Calculated properties

Crystal & Symmetry & System & Functional & Remark & Result & lab value \\
\hline
La2Rh4AlGe3 (lanthanum rhodium aluminum germanide) & P-4m2 & Al_i^{×} center, relative to the pure elements, supercell of 30 atoms & DFT (r2SCAN) & - & defect formation energy 1.70 eV & - \\
CsKPdH6 (cesium potassium palladium hydride) & F-43m & - & DFT (PBEsol) & - & mean electron mass 0.83 electron masses & - \\
SnZr2MoS8 (tin zirconium molybdenum sulfide) & C2/m & Zr_i^{×} center, 24 atoms/cell & BLYP & - & density of states within about 0.4 eV of the Fermi level 0.417 states/eV per atom & - \\
YMnGeO5 & P-1 & V_Mn^{×} center (site 1 of 2), relative to the pure elements, supercell of 32 atoms & r2SCAN+rVV10 & doubtful: it includes the strain energy of another functional's geometry & defect formation energy 6.78 eV & - \\
α-GeTe & - & Cr_Ge center, 12.5% Cr substitution & hybrid DFT (HSE06) & - & calculated gap between filled and empty levels 0.000 eV; net spin moment of the cell 4 μB; largest spin moment on one atom 4.056 μB & - \\
TiMo3S5Se3 & Cm & N_Se center (site 2 of 3), 1 out of 6 & DFT (r2SCAN) & - & density of states within about 0.4 eV of the Fermi level 0.336 states/eV per atom & - \\
Er-Ga compound ErGa & Cmcm & (100) slab, film thickness 4.3 Å & DFT (PBEsol) & - & surface energy 1.09 J/m² & - \\
BaRh2Sb & R-3m & - & hybrid DFT (HSE06) & - & density of states within about 0.4 eV of the Fermi level 0.310 states/eV per atom & - \\
ScAl2GaO6 (scandium aluminum gallium oxide) & R3 & - & DFT (PBEsol) & - & bulk modulus 217 GPa & - \\
ThSe2Cl2 & C2/m & nanosheet, 3-layer & rVV10 & - & ionization potential 5.84 eV & - \\
Ir-Co-Pt-Al compound Ir2Co2PtAl5 & P-1 & Si_Al center (next to 6 Al, 3 Co, 4 Ir and 1 Pt), 1 out of 15 & PET-OMAD-S (machine-learned potential) & - & substitution energy 0.39 eV & - \\
LaRhGa & P4/nmm & - & hybrid DFT (HSE06) & doubtful: it includes the strain energy of another functional's geometry & energy of formation -0.94 eV per atom & - \\
Ru-Ni-Al compound RuNi2Al3 & P-3m1 & Si_Al center (next to 6 Ni and 2 Ru), 1 out of 18 & PET-MAD-S 1.6 (machine-learned potential) & - & substitution energy 0.47 eV & - \\
CuAlSe2 (copper aluminum selenide) & P42/m & (101) slab, film thickness 12.5 Å & DFT (LDA) & - & calculated smallest direct gap 2.132 eV & bulk CuAlSe2 (I-42d): band gap = 2.61 eV (diffuse reflectance) \\
Ti-Ni compound TiNi5 & Cmmm & (010) slab, film thickness 21.1 Å & EAM (force field) & - & surface energy 1.84 J/m² & - \\
Pd-Ag-Sn compound Pd4AgSn & C2/m & (100) slab, film thickness 16.8 Å & r2SCAN+D3(BJ) & - & surface energy 1.93 J/m² & - \\
Pd-Ag compound Pd5Ag3 & Fmmm & - & DFT (PBEsol) & - & volume 15.2 Å³ per atom & - \\
La4InGe (lanthanum indium germanide) & P21/m & - & DFT (r2SCAN) & - & density of states within about 0.4 eV of the Fermi level 1.030 states/eV per atom & - \\
HfTi4Te10 (hafnium titanium telluride) & P-3m1 & V_Te^{×} center (site 5 of 5), 45 atoms/cell & HISS & - & density of states within about 0.4 eV of the Fermi level 0.344 states/eV per atom & - \\
Al4GaN3As2 & P1 & - & DFT (r2SCAN) & - & energy of formation -0.84 eV per atom & - \\
GeSi5(10-11) surface & R32 & H-terminated 11.1 Å slab & hybrid DFT (HSE06) & - & calculated smallest direct gap 2.168 eV; surface energy relative to the bulk and H2 molecules 0.250 J/m² & - \\
InCrO2 (indium chromium oxide) & R-3m & (11-20) slab, film thickness 4.5 Å & hybrid DFT (HSE06) & - & net moment 0.75 μB per atom & - \\
Ti4C2AsP & P-6m2 & Ti_i^{×} center, relative to the pure elements, supercell of 32 atoms & AM05 & doubtful: it includes the strain energy of another functional's geometry & defect formation energy 2.78 eV & - \\
Cd4HgSe5 (cadmium mercury selenide) & I-4m2 & - & r2SCAN+D3(BJ) & - & hole mass (harmonic mean over directions) 0.174 m_e & - \\
V6WGe (vanadium tungsten germanide) & Pm-3 & Vac_Ge^{×} center, 32 atoms/cell & hybrid DFT (HSE06) & - & density of states within about 0.4 eV of the Fermi level 0.711 states/eV per atom & - \\
TiO2 (titanium oxide) & Pnma & (001) slab, film thickness 13.6 Å & DFT (r2SCAN) & - & electron affinity 3.87 eV & TiO2 (phase not stated): electron affinity = 4.2 eV (approximate, solar cell photoanode) \\
Co-Ni-Cu compound CoNi4Cu3 & P3m1 & Ag_Cu center (next to 3 Co and 9 Cu), 8.33% Ag substitution & DFT (PBEsol) & doubtful: differences from other cells or methods may come from unequal k-meshes, smearings or other settings & net spin moment of the cell 15.11 μB & - \\
Sn4Sb3Te & Cmmm & neutral Sb vacancy (site 1 of 2), 32-atom cell, from the pure elements & DFT (r2SCAN) & - & defect formation energy 0.90 eV & - \\
Ga4AlBN4Bi2 & Cm & - & MACE-MPA-0 (machine-learned potential) & doubtful: it relaxed to a cell whose proportions differ from the given one's by over 8% & highest zone-centre vibration of the computed cell 1501 cm⁻¹ & - \\
Y4InS2 (yttrium indium sulfide) & P21/m & Ge_In center, 1 out of 4 & r2SCAN-L & - & density of states within about 0.4 eV of the Fermi level 0.632 states/eV per atom & - \\
Ti4AuN3 (titanium gold nitride) & P63/mmc & - & PET-OMat-S (machine-learned potential) & - & energy of formation -1.47 eV per atom & - \\
Hf-Sn compound Hf8Sn & I4/mmm & (100) slab, film thickness 9.5 Å & hybrid DFT (HSE06) & - & calculated band gap 0.00 eV & - \\